Simulation summary

| Crystal | Symmetry | System | measured | Method | Remark | Formation enthalpy [eV per atom] |
|---|---|---|---|---|---|---|
| rhombohedral gallium(II) telluride | R3m | - | GaTe (C2/m): formation enthalpy -78 kJ/mol (298 K, calorimetry) | r2SCAN+D3(BJ) | doubtful: it includes the strain energy of another functional's geometry | -0.4 |
| trigonal Al4TeSe2S | P3m1 | - | - | SevenNet-l3i5+D3(BJ) (machine-learned potential) | - | -0.6 |
| cubic BaSrZr2O6 | Fm-3m | - | - | LAK | doubtful: it includes the strain energy of another functional's geometry | -3.6 |
| trigonal Mg3STe2 | P-3m1 | - | - | MACE-MPA-0 (machine-learned potential) | - | -1.0 |
| tetragonal CdZn4Se5 | I-4m2 | - | - | r2SCAN | doubtful: it includes the strain energy of another functional's geometry | -0.8 |
| orthorhombic Zr2S3Se | Imm2 | - | - | PBE | doubtful: it includes the strain energy of another functional's geometry | -1.6 |
| trigonal strontium disilicide | P-3m1 | - | SrSi2 (I41/amd): formation enthalpy -120.9 kJ/mol (298 K, Knudsen effusion mass spectrometry and weight loss) | rSCAN | doubtful: it includes the strain energy of another functional's geometry | -0.4 |
| PdPtCo2O4 | C2/m | - | - | LDA | - | -1.2 |
| monoclinic iridium diphosphide | P21/c | - | - | LDA | doubtful: it includes the strain energy of another functional's geometry | -0.8 |
| NiAs-type molybdenum mononitride | P63/mmc | - | MoN (phase not stated): formation enthalpy -17 kcal/mol | LAK | - | -0.4 |
| orthorhombic Ti2Pd3 | Cmcm | - | - | rVV10 | doubtful: it includes the strain energy of another functional's geometry | -0.6 |
| CrVO4-type iron(III) phosphate | - | - | FePO4 (phase not stated): formation enthalpy -2.2413 eV/atom (298 K) | PBEsol | not the ground state | -1.8 |
| tetragonal Au4Cl3Br | P4/mmm | - | - | PW91 | doubtful: it includes the strain energy of another functional's geometry | 0.1 |
| tetragonal CdPbS2 | P-4m2 | - | - | LDA | - | -0.5 |
| CuAlC2O6 | R-3 | - | - | MACE-MPA-0 (machine-learned potential) | - | -1.7 |
| L12 MnZn3 | Pm-3m | - | - | PBE | not the ground state | 0.0 |
| rhombohedral WReS2Se2 | R3m | - | - | MACE-MPA-0 (machine-learned potential) | doubtful: it includes the strain energy of another functional's geometry | -0.4 |
| orthorhombic MgZnGeO4 | I212121 | - | - | MACE-MPA-0 (machine-learned potential) | - | -2.1 |
| FeCoB | Amm2 | - | - | PET-OMat-S (machine-learned potential) | - | -0.3 |
| rhombohedral Cu4PbP10 | R3m | - | - | WC | doubtful: it includes the strain energy of another functional's geometry | -0.1 |
| trigonal In3Al3N5P | P3m1 | - | - | LDA | doubtful: it includes the strain energy of another functional's geometry | -0.7 |
| cubic LuYOsZn | F-43m | - | - | PET-MAD-S 1.6 (machine-learned potential) | - | -0.4 |
| trigonal NiCuSn2 | P-3m1 | - | - | SevenNet-0 (machine-learned potential) | - | -0.1 |
| tetragonal Pb2ZrNbO6 | P4/mmm | relaxed from Pmmm | - | r2SCAN | - | -2.4 |